compound, symmetry, system, functional, remark, result, expt.
Na2ThBr6, No. 162, -, HSE06+D3(BJ), -, calculated smallest direct gap 5.518 eV; hole mass (harmonic mean over directions) 1.047 m_e; shear modulus (Hill average) 7.31 GPa; Young's modulus (Hill average) 18.72 GPa; elastic constant C11 28.95 GPa; elastic constant C12 9.65 GPa, -
Sc2AgIn, No. 225, -, DFT-PBEsol, -, lowest optical phonon at the zone centre (negative if imaginary) 69.99 cm⁻¹, -
Zn3Ga2Se6, No. 146, +2% uniaxial strain along [0001], DFT-PBEsol, without LO-TO splitting, top optical phonon 247 cm-1, -
GaAl2P3, No. 44, -1% uniaxial strain along [100], DFT (LDA), -, calculated band gap 1.4 eV, -
Ba2NiCd, No. 160, -, DFT-PBEsol, -, energy of formation -0.1 eV/atom, -
Ga7PSb6, I-4m2, -, PET-OMAD-S (machine-learned potential), -, bulk modulus 52 GPa, -
Cs4Au2BiSb, No. 38, -, DFT-PBEsol, -, bulk modulus 13 GPa, -
Hf3CuAl3Si2, No. 189, -, DFT-PBEsol, without LO-TO splitting, top optical phonon 380 cm-1, -
MgHfIrAl, No. 216, -, WC, -, calculated band gap 0.0 eV, -
MgYAu2Zn2, P-3m1, -, DFT-r2SCAN, -, volume 19 Å³/atom, -
Ba2AgAuO4, No. 12, +2.25% shear strain between [100] and [001], DFT-PBEsol, without LO-TO splitting, top optical phonon 558 cm-1, -
TaRu2Cu, Fm-3m, -, BEEF-vdW, -, elastic constant C44 117.5 GPa; Poisson's ratio (Hill average) 0.347; longitudinal speed of sound in a polycrystal 5.046 km/s; transverse speed of sound in a polycrystal 2.441 km/s; elastic Debye temperature 334.0 K, -
KRbCdFCl3, No. 44, -, OFR2, -, hole mass (harmonic mean over directions) 1.039 m_e, -
Cu2O, Pn-3m, +1% biaxial strain in the (110) plane, DFT-HSE06, -, calculated smallest direct gap 2.027 eV, unstrained Cu2O (Pn-3m): band gap 2.1 eV (298 K)
VNb2, No. 164, -, TASK, doubtful, mean Fermi velocity 3.199 10⁵ m/s, -
WAs2, No. 12, +3% uniaxial strain along [010], DFT-r2SCAN, -, lattice constant a 9.038 Å; lattice constant b 3.449 Å; lattice constant c 7.646 Å; density 10.69 g/cm³; mean distance to the nearest neighbour 2.550 Å; shortest distance from W to its first shell of neighbours 2.579 Å, "WAs2 (C2/m): a = 9.085, b = 3.318, c = 7.69 Å (powder, X-ray diffraction, on the paper's own axes)"
Nb4AlSiC2, P-6m2, -, MACE-MPA-0 (machine-learned potential), -, energy of formation -0.6 eV/atom, -
B2 ZrRu, Pm-3m, -, HISS, -, calculated band gap 0.0 eV, -
CdHgBe2Te4, P3m1, -, GW (G₀W₀@r2SCAN), -, calculated smallest direct gap 1.476 eV, -
Sb2BiPTe2Se4, No. 8, -, r2SCAN+D3(BJ), -, energy of formation -0.2 eV/atom, -
In2S, No. 63, "-4.5% biaxial strain in the (001) plane, other dimensions held", DFT-HSE06, -, lowest optical phonon at the zone centre (negative if imaginary) -55.64 cm⁻¹, -
CsPd2H, No. 227, -, DFT-r2SCAN, -, volume 19 Å³/atom, -
Mg3CuAl3Ge2, No. 189, -, DFT-PBEsol, -, bulk modulus 74 GPa, -
RhPCl2, No. 156, -, rVV10, -, volume 20 Å³/atom, -
SiO2, C2, -1.5% uniaxial strain along [100], DFT-PBEsol, -, static permittivity 3, unstrained SiO2 (amorphous): static permittivity 3.9 (298 K)
Mg2HgZn2Se5, I-4m2, -, DFT-HSE06, -, calculated band gap 1.9 eV, -
Hf2CuSn, No. 123, -, LAK, -, energy of formation -0.1 eV/atom, -
Ca2LaCu, No. 99, -, DFT (LDA), -, energy of formation 0.0 eV/atom, -
Sr2AuCu, No. 160, -, DFT-HSE06, -, calculated band gap 0.0 eV, -
ordered In0.5Al0.5Bi, No. 59, -, MACE-MPA-0 (machine-learned potential), -, energy of formation 0.1 eV/atom, -
Sc4CSeS2, P2/m, -, PET-MAD-S 1.6 (machine-learned potential), without LO-TO splitting, top optical phonon 462 cm-1, -
SrIn2, No. 74, -, TM, -, density of states within about 0.4 eV of the Fermi level 0.417 states/eV per atom, -